Simulation summary

Calculations on Te substituting for I in CsRbSnI6 in F-43m (16.7% Te) with PBE (remark: doubtful: the moment doesn't fit the electron count, so bands are partly filled on this k-mesh) yield a M_tot per cell of 0.823 Bohr magnetons and a largest atomic spin magnetic moment of 0.278 Bohr magnetons.
With LDA, we obtain for CaCu5-type YCo5 a N(E) within ~0.4 eV of E_F of 1.368 states/eV per atom, a spin polarization near E_F of -69.81 % and a largest atomic spin magnetic moment of 1.487 Bohr magnetons. Experimentally, YCo5 (P6/mmm) has an ordered moment of 1.72 μB (for Co, polarized neutron diffraction).
Calculations on the (11-20) trigonal CdZnSe2 surface in P3m1 (6.3 Å thick film) with PBEsol yield an E_vac − E_CBM of 4.07 eV.
Calculations on the (11-20) surface of GaAl2PAs2 in P3m1 (5.9 Å film) with PBEsol yield an ionization potential of 5.37 eV.
With HSE06@PBE, we obtain for the (010) monoclinic GeSi2N4 surface in P2_1/m (5.9 Å thick film) a computed smallest direct gap of 2.985 eV.
With PBE0@PBE, we obtain for monoclinic Ag2ZnSnO4 in C2/m a computed smallest direct gap of 2.610 eV.
With r²SCAN, we obtain for Sb substituting for Sn (site 1 of 2) in SnGeSiN4 in Pm (1 in 4) a substitution energy E_sub of 1.89 eV.
With r²SCAN, we obtain for the (001) surface of TiAu2 in I4/mmm (16.9 Å film) a net magnetic moment μ of 0.26 μB/atom.
With WC, we obtain for face-centered cubic Ru a N(E) within ~0.4 eV of E_F of 1.131 states/eV per atom, a ħω_p (directional average) of 10.36 eV and a direction-averaged ρλ of 3.562 10⁻¹⁶ Ω m². In experiments on Ru (P63/mmc), the product of resistivity and mean free path is 5.06 10⁻¹⁶ Ω m² (film, by Fuchs' model, Fuchs-Sondheimer fit of resistivity against thickness).
With PBE, we obtain for the (101) surface of NiIn2 in I4/mcm (6.3 Å film) an average nearest-neighbor distance of 2.623 angstrom, an extent of the slab's atomic coordinates along the surface normal of 4.938 angstrom and a minimum atomic pair distance r_min of 2.591 angstrom.
Calculations on cubic K4BrCl3 in Im-3m with PET-OMat-S (machine-learned potential) yield a formation energy of -1.96 eV per atom.
Calculations on aluminum on the zinc site (next to 3 S and 1 Se) in trigonal CdZn2S2Se in P3m1 (site fraction 1/8) with PBEsol yield a substitution energy E_sub of 0.68 eV.
With PBEsol, we obtain for a (100) film of Li2VAlO4 (about 10 Å thick (on the ordered crystal's own axes)) a cell parameter a of 5.899 angstrom, a length of lattice vector b of 6.510 angstrom, an average nearest-neighbor distance of 1.853 angstrom and a thickness between the outermost atoms of 8.354 angstrom.
With PW91, we obtain for the (001) ramsdellite MnO2 surface in Pnma (4.6 Å thick film) (remark: not the ground state) a largest atomic spin magnetic moment of 2.815 Bohr magnetons.
Calculations on vanadium on the hafnium site in NaCl-type HfC (site fraction 1/16) with PBE (remark: doubtful) yield a substitution energy E_sub of 1.92 eV.
With WC, we obtain for the (110) tetragonal MoGeSi surface in I4mm (9.3 Å thick film) a computed E_g of 0.00 eV.